Computed values

ordered Sn₀.₂Si₀.₈C in I-4m2, tetragonal (sheared by +1.8% between the [100] and [001] axes) was studied in PBEsol+D3, where its computed smallest direct gap equals 1.092 eV. Within DFT-PBE, a sheet of Ge2SSe (+2.4% biaxial strain in its plane) is found to have an E_strained − E_unstrained of 6.105 meV/atom and a mean in-plane 2D stress (positive = tensile) of 1.053 N/m. CaBi2 in Cmcm was studied in BLYP, where its heat of formation equals -0.53 eV per atom. ordered AlP₀.₅Sb₀.₅ in R3m, rhombohedral was studied in PET-OMat-S (machine-learned potential), where its elastic constant C44 equals 27.12 GPa. ScTe in P63mc was studied in DFT-PBE, where its heat of formation equals -0.72 eV per atom. ceria (CeO₂) in Fm-3m, cubic ((001) biaxial strain, ε = -1%) was studied in DFT-PBEsol, where its volume equals 12.9 Å³/atom. As measured, unstrained CeO2 (Fm-3m) has a volume of 13.18 Å³/atom (298 K, diffraction). Within DFT (LDA), ordered Ga₀.₅Al₀.₅As in Cm, monoclinic is found to have a heat of formation of -0.39 eV per atom. Within DFT-PBEsol, LuBiAl₂O₆ in P4/mmm, tetragonal is found to have a volume of 10.2 Å³/atom.